{"formula": "Ac2ZnMnO6", "sg": "C2/m", "xc": "optPBE-vdW", "calculated largest energy gap near the Fermi level [eV]": 1.545, "calculated energy gap between occupied and unoccupied states [eV]": 1.545}
{"formula": "tetragonal Fe-Pd-Cu compound FePd2Cu (110) surface", "sg": "P4/mmm", "case": "film 3.8 angstroms in thickness", "xc": "HSE", "calculated electronic band gap [eV]": 0.00}
{"formula": "RhPt2Zn", "sg": "I4/mmm", "xc": "r²SCAN", "electronic density of states near the Fermi level (within about 0.2 eV) [states/eV per atom]": 0.649, "average vF [10⁵ m/s]": 3.433, "spin polarization near the Fermi level [%]": 27.95, "maximum spin magnetic moment on a single atom [μ_B]": 0.736}
{"formula": "BaPdIn", "sg": "P213", "case": "(110) surface, 10.1 Å film", "xc": "r²SCAN", "electronic density of states near the Fermi level (within about 0.2 eV) [states/eV per atom]": 0.642}
{"formula": "Pt2Si", "sg": "P31m", "case": "Au substituting for Pt (11-fold site), 1 in 18", "xc": "HSE", "energy of substitution [eV]": 0.82}
{"formula": "Ag3CuAl2", "sg": "P4mm", "case": "(110) surface, 4.3 Å film", "xc": "LDA", "remark": "doubtful", "electronic density of states near the Fermi level (within about 0.2 eV) [states/eV per atom]": 0.437}
{"formula": "rhombohedral lithium lanthanum iron oxide (LiLa2FeO6)", "sg": "R-3", "case": "substitutional Y on the La site (Y_La), 1/8 substitution", "xc": "r²SCAN", "remark": "not the ground state", "total magnetic moment per cell [μ_B]": 12, "maximum spin magnetic moment on a single atom [μ_B]": 2.459}
{"formula": "cubic Nb-Co compound NbCo7", "sg": "Fm-3m", "case": "neutral Nb vacancy (V_Nb), supercell size: 32 atoms", "xc": "PBEsol+DMFT", "largest screened d-shell local moment in the paramagnetic phase [μ_B]": 0.702, "maximum short-time (τ = 0) d-shell moment [μ_B]": 1.734}
{"formula": "orthorhombic Ag-Al compound AgAl3 (010) surface", "sg": "Pmmn", "case": "film 6.0 angstroms in thickness", "xc": "optB88-vdW", "work function φ [eV]": 4.27}
{"formula": "tetragonal Nb-Mo-Ru-Ag compound Nb2MoRu4Ag", "sg": "P4/mmm", "case": "substitutional Cu on the Ag site (Cu_Ag), 1/4 substitution", "xc": "GGA-PBEsol", "lattice parameter a [Å]": 4.312, "lattice parameter c [Å]": 6.406, "average nearest-neighbor distance at the 14-coordinate dopant site [Å]": 2.845, "lattice volume change on a per-atom basis [%]": -1.088}
{"formula": "rhombohedral gallium monotelluride", "sg": "R-3m", "xc": "HSE06+D3", "volume [Å³/atom]": 31.0, "measured": "GaTe (C2/m): volume 29.94 Å³/atom (diffraction)"}
{"formula": "monoclinic Ca-Pd-Bi compound Ca2Pd2Bi (010) surface", "sg": "C2/c", "case": "film 5.6 angstroms in thickness", "xc": "HSE", "work function φ [eV]": 3.58}
{"formula": "lisiguangite (CuPtBiS3)", "case": "(001) slab, film 12.5 angstroms in thickness", "xc": "r²SCAN+D3(BJ)-ATM+SOC", "remark": "doubtful: it includes the strain energy of another functional's geometry", "surface energy [J m-2]": 0.48}
{"formula": "tetragonal magnesium zinc selenide (Mg2Zn3Se5)", "sg": "I-4m2", "case": "(100) slab, film 8.1 angstroms in thickness", "xc": "HISS", "calculated minimum direct band gap [eV]": 3.588}
{"formula": "tetragonal hafnium titanium nickel germanide (HfTiNi2Ge4)", "sg": "P4mm", "case": "neutral Ti self-interstitial (Ti_i), supercell size: 32 atoms, reference: pure elements", "xc": "optB88-vdW", "remark": "doubtful: it includes the strain energy of another functional's geometry", "formation enthalpy [eV]": 1.59}
{"formula": "orthorhombic cobalt nickel arsenide (CoNiAs)", "sg": "Pnma", "xc": "r²SCAN+rVV10", "formation energy per atom [eV atom⁻¹]": -0.16}
{"formula": "orthorhombic In3NAsSb", "sg": "Imm2", "case": "substitutional Al on the In site (Al_In) (site 1 of 3), 1/15 substitution", "xc": "AM05", "remark": "doubtful: it includes the strain energy of another functional's geometry", "energy of substitution [eV]": -0.85}
{"formula": "orthorhombic barium copper telluride (BaCu2Te2)", "sg": "Pnma", "case": "(010) slab, film 8.8 angstroms in thickness", "xc": "r²SCAN+D4", "electron affinity (EA) [eV]": 2.55}
{"formula": "monoclinic Mg-La-Y compound MgLa2Y", "sg": "C2/m", "case": "substitutional Sn on the Mg site (Sn_Mg), 1/8 substitution", "xc": "HSE", "energy of substitution [eV]": -1.55}
{"formula": "rhombohedral Co-Pt compound CoPt4 (10-11) surface", "sg": "R-3m", "case": "film 7.1 angstroms in thickness", "xc": "GGA-PBEsol", "average nearest-neighbor distance [Å]": 2.578, "height difference between the highest and lowest nuclei in the film [Å]": 6.557, "smallest interatomic separation [Å]": 2.511}
{"formula": "tetragonal hafnium zirconium niobium nitride (Hf2Zr2NbN5)", "sg": "I4mm", "xc": "GGA-PBEsol", "remark": "without LO-TO splitting", "highest-frequency Γ mode without LO–TO splitting [cm-1]": 600}
{"formula": "orthorhombic W-Ru-Pt compound W3Ru3Pt2", "sg": "Pmmm", "case": "neutral antisite Pt on the W sublattice (Pt_W) (next to 4 Pt, 4 Ru and 4 W), supercell size: 32 atoms", "xc": "r²SCAN", "mean outward relaxation of the nearest neighbours around the defect [Å]": 0.014, "maximum change in position of a host atom [Å]": 0.036}
{"formula": "Cs2Pd2CoS4", "sg": "Fmmm", "case": "neutral Cs vacancy, 36-atom cell", "xc": "r²SCAN+rVV10", "total magnetic moment per cell [μ_B]": 5, "maximum spin magnetic moment on a single atom [μ_B]": 1.418}
{"formula": "orthorhombic SmSeO3Cl (010) surface", "sg": "Pnma", "case": "film 3.6 angstroms in thickness", "xc": "r²SCAN", "ionization potential [eV]": 7.04}
{"formula": "wurtzite MgSe", "sg": "P63mc", "case": "Sb substituting for Se, 1 in 24", "xc": "r²SCAN+rVV10", "calculated largest energy gap near the Fermi level [eV]": 1.694, "calculated energy gap between occupied and unoccupied states [eV]": 0.710, "measured": "undoped MgSe (zinc blende, F-43m): band gap 4.05 eV (300 K)"}
{"formula": "orthorhombic Ca-Mg-Rh compound CaMg4Rh", "sg": "Pmma", "xc": "LDA", "electronic density of states near the Fermi level (within about 0.4 eV) [states/eV per atom]": 0.521}
{"formula": "zinc orthosilicate phase II", "xc": "mBJ", "calculated largest energy gap near the Fermi level [eV]": 4.875, "calculated energy gap between occupied and unoccupied states [eV]": 4.875, "measured": "Zn2SiO4 (willemite, R-3): band gap 5.4 eV"}
{"formula": "hexagonal YH3O3", "sg": "P63/m", "xc": "B3LYP", "calculated largest energy gap near the Fermi level [eV]": 5.939, "calculated energy gap between occupied and unoccupied states [eV]": 5.939}
{"formula": "monoclinic copper germanium telluride", "sg": "Cc", "case": "substitutional Pb on the Ge site (Pb_Ge), 1/6 substitution", "xc": "HSE", "electronic density of states near the Fermi level (within about 0.4 eV) [states/eV per atom]": 0.076}
{"formula": "Mg2GeO4", "sg": "Pbam", "case": "(010) surface, 18.0 Å film", "xc": "HSE", "surface energy [J m-2]": 1.34}
{"formula": "hexagonal Ca-Pt-Ga-Sn compound Ca3PtGa3Sn2 (10-10) surface", "sg": "P-62m", "case": "film 12.5 angstroms in thickness", "xc": "GGA-PBEsol", "work function φ [eV]": 3.33}
{"formula": "orthorhombic Ti-Cu-Ni compound TiCu2Ni3", "sg": "Imm2", "xc": "LDA (VWN)", "electronic density of states near the Fermi level (within about 0.4 eV) [states/eV per atom]": 0.743}